DFT results

Formula, Space group, System, Method, Remark, Result, experiment
ordered NaZn0.5Cd0.5As, P-4m2, -, HSE, -, theoretical Eg 0.68 eV, -
Ni3Pd4Co2, C2/m, -, PET-OMat-S (machine-learned potential), -, volume 13.0 Å³/atom, -
IrBaK2O5, Immm, "biaxial ε∥ = -0.5%, (001) plane", vdW-DF-cx, -, "near-Fermi-level density of states (DOS, window half-width ≈ 0.2 eV) 0.736 states/eV per atom", -
GaIn2BNP3, P1, "biaxial ε∥ = +1%, (010) plane", GW (G0W0 from r²SCAN), -, theoretical Eg 0.70 eV, -
potassium thioarsenate, I-43m, -, PET-MAD-S 1.6 (machine-learned potential), -, volume 28.2 Å³/atom, -
W3Cu, Immm, keeping the TiW3 lattice, r²SCAN, -, "near-Fermi-level density of states (DOS, window half-width ≈ 0.2 eV) 0.718 states/eV per atom; average electron speed at the Fermi level 3.762 10⁵ m/s", -
ordered Ga0.5Al0.5As0.25Sb0.75, C2, -, r²SCAN, -, volume 27.5 Å³/atom, -
H4CuO2F2, C2/m, -, r²SCAN+rVV10, -, magnetic moment 0.11 μ_B/atom, -
orpiment (diarsenic trisulfide), P21/c, [001] axis strained uniaxially by -2.4%, r²SCAN+D3(BJ), -, direction-averaged hole mass mh (harmonic mean) 1.232 mₑ; strain energy Es 3.737 meV/atom; applied uniaxial stress (σ > 0 for tension) -2.067 GPa, -
USbBi, P4/nmm, -, GGA-PBEsol, -, "near-Fermi-level density of states (DOS, window half-width ≈ 0.2 eV) 2.674 states/eV per atom; degree of spin polarisation around EF 85.55 %; largest single-site spin moment (m_max) 1.949 μB", -
1T-niobium disulphide, -, "[0001] axis strained by -1.5%, remaining dimensions unchanged", LDA, -, theoretical Eg 0.00 eV, "unstrained NbS2 (P63/mmc): band gap 0 eV (a metal, no gap)"
In2Mg2S3Te2, P-3m1, -, rev-vdW-DF2, -, formation energy from the elements -0.86 eV/atom, -
Mn2HfTeO8, Cmmm, -, MS-PBEl, -, volume 11.3 Å³/atom, -
C4Cl3CoO4Pb, R3, -, TM, -, theoretical Eg 2.07 eV, -
PbPtO4, I41md, -, GGA-PBEsol, -, formation energy from the elements -0.73 eV/atom, -
PbSrTeO6, P312, keeping the SrSnTeO6 lattice, HSE, -, theoretical Eg 3.90 eV, -
ZrCuAl, Imma, "+3% uniaxial strain along [010], other dimensions held", r²SCAN, -, average nearest-neighbor distance 2.717 Å; minimum first-shell distance around Cu 2.557 Å; distance from Cu to its farthest first-shell neighbor 2.595 Å, -
CoZnSe2, P-4m2, -, rVV10, not the ground state, "mass density 5.404 g/cc; average nearest-neighbor distance 2.499 Å; unit cell dimension a 3.993 Å; unit-cell parameter c 5.438 Å; ⟨dNN⟩ (Zn site, 8-fold coordination) 2.661 Å", -
Cr2NbVO8, Pmmm, -, LDA, -, volume 9.8 Å³/atom, -
AlCoTi, P-62m, -, SevenNet-l3i5 (machine-learned potential), -, second-order elastic constant C44 60.23 GPa; Poisson's ratio (Voigt–Reuss–Hill average) 0.402; longitudinal wave speed cL in a polycrystal 6.441 km/s; polycrystalline transverse sound velocity 2.608 km/s; θD from the mean sound velocity 370.0 K, -
CuLaF4, P4/mmm, -, WC, -, volume 14.2 Å³/atom, -
Pd7Al, I4/mmm, -, HSE12, -, "near-Fermi-level density of states (DOS, window half-width ≈ 0.2 eV) 0.576 states/eV per atom", -
Mn2PtPd, Pmmm, -, PET-OMat-S (machine-learned potential), not the ground state, formation energy from the elements -0.30 eV/atom, -
Pd2CrO6, C2/m, "spin-polarized, FM", HSE, "doubtful: the run may have ended in a false, metastable or unconverged electronic or spin state", largest single-site spin moment (m_max) 2.316 μB, -